When Zr2Hf3N5 (Immm) is calculated with SevenNet-l3i5 (machine-learned potential) (remark: without LO-TO splitting), the maximum zone-center phonon frequency (no LO-TO splitting) is 508 1/cm.
We ran r2SCAN meta-GGA on Au2NiO4 (I4_1/a) (remark: doubtful) and found that its DOS within ~0.4 eV of E_F is 0.331 states/eV per atom.
We ran DFT (PBEsol) on ErCu2Y (Fm-3m) (on the lattice of YCu2In) and found that its ⟨d_NN⟩ is 2.831 Å and its mean bond length between the Er site and its 8 nearest neighbours is 2.831 Å.
We ran DFT (PBE) on Ti2CGe MAX phase (-1.5% uniaxial strain along [0001]) (remark: doubtful) and found that its electronic density of states at the Fermi level N(E_F) is 0.392 states/eV per atom.
When HfTi2VO8 (P-4m2) is calculated with DFT (PBEsol), the net spin moment is 0.08 μB per atom.
When CaCd2 (P63/mmc) is calculated with DFT (PBEsol), the DOS within ~0.4 eV of E_F is 0.487 states/eV per atom, the Voigt–Reuss–Hill shear modulus is 29.51 GPa, the VRH-averaged elastic modulus E is 73.57 GPa, the elastic modulus C11 is 85.84 GPa, the elastic modulus C12 is 28.20 GPa and the elastic modulus C13 is 25.94 GPa.
We ran PBE0 on vacancy-ordered double perovskite cesium hexachlorotitanate (at 3 GPa) and found that its calculated electronic band gap is 4.27 eV. Experimentally, Cs2TiCl6 (Fm-3m) has an optical gap of 2.54 eV (film, optical absorption onset).
When m-Ni4B3 (-1% biaxial strain in the (100) plane) is calculated with CHGNet 0.3.0 (machine-learned potential), the V/N is 8.4 Å3/atom. In the lab, unstrained Ni4B3 (C2/c) shows a volume of 8.52 Å³/atom (diffraction).